Computed values

According to PBE, hcp lutecium (-1% axial strain in the [0001] direction) has an atomic volume of 29 A^3/atom. Measurements on unstrained Lu (P63/mmc) find a volume of 29.69 Å³/atom (diffraction).